[r2SCAN] Cu23Sn6 (space group Fm-3m): B_0 = 107 GPa
[r2SCAN+U ΔSCF, scaled to measurement] Ba4Mg(CN2)4F2 (space group P21/c): estimated position of the lowest-energy 4f–5d absorption of trivalent cerium = 3.64 eV
[DD-RSH-CAM with spin-orbit coupling] O₄PbSr₂ (space group Pbam): computed E_g^dir − E_g (DD-RSH-CAM) = 0.24 eV
[r2SCAN] R-Nb₂O₅ (space group C2/m): formation energy per atom = -2.88 eV atom⁻¹; vs experiment: Nb2O5 (phase not stated): formation enthalpy -1905 kJ/mol (298 K)
[r2SCAN+rVV10] Cu₈Ge (space group Cmcm): calculated density = 9.19 g/cm3, energy relative to competing phases = 0 meV/atom, cohesive energy of the solid = 4.12 eV atom⁻¹, Fermi-level density of states = 0.25 per eV per atom
[r2SCAN+rVV10] Te₃ThTl₂ (space group P2₁/m), (10-1) surface: γ_surf = 0.25 J/m^2
[r2SCAN+rVV10] Cs₂In₇Sb (space group P4mm): B_0 = 31 GPa
[DD-RSH-CAM] Al₂BeO₄ (space group Pnma): computed bandgap = 10.41 eV; vs experiment: band gap 9.0 eV (single crystal, 300 K, estimate from VUV reflection and luminescence excitation spectra)
[r2SCAN+rVV10] AlCu₂GaSe₄ (space group I-4): B_0 = 74 GPa
[PBEsol] SbTi₆Zn (space group Pm-3), (211) surface: WF = 3.78 eV
[r2SCAN+rVV10] Mo₇ReS₁₆ (space group Amm2): V/N = 18.1 Å³/atom
[r2SCAN+U] Ni₃O₆Te (space group R3): magnetic moment per atom = 0.00 Bohr magnetons per atom